Simulation summary

[HSE] B2Al4P5As (P3m1): theoretical lowest direct band-gap energy E_dir = 1.418 eV
[MS2] GeSi2 (#10): theoretical lowest direct band-gap energy E_dir = 1.006 eV
[HSE] HfPb2GeO8 (#35): theoretical lowest direct band-gap energy E_dir = 1.772 eV
[r²SCAN50] ordered AlP0.6As0.4 (#160): theoretical lowest direct band-gap energy E_dir = 5.333 eV
[PBEsol+D3] magnesium cadmium zinc telluride Mg2CdZn3Te6 (#156), +0.8% biaxial strain in the (0001) plane: theoretical lowest direct band-gap energy E_dir = 1.040 eV
[HISS] Cd2Mg2STe3 (P3m1): theoretical lowest direct band-gap energy E_dir = 2.275 eV
[vdW-DF-cx] scandium indium aluminum nitride ScInAlN3 (#156), -0.75% uniaxial strain along [1-100]: theoretical lowest direct band-gap energy E_dir = 2.151 eV
[r²SCAN+D3(BJ)-ATM] wurtzite gallium phosphide (#186), +1.5% biaxial strain in the (10-10) plane: theoretical lowest direct band-gap energy E_dir = 1.730 eV [measured: GaP (wurtzite, P63mc): band gap = 2.13 eV (nanostructure, 4 K)]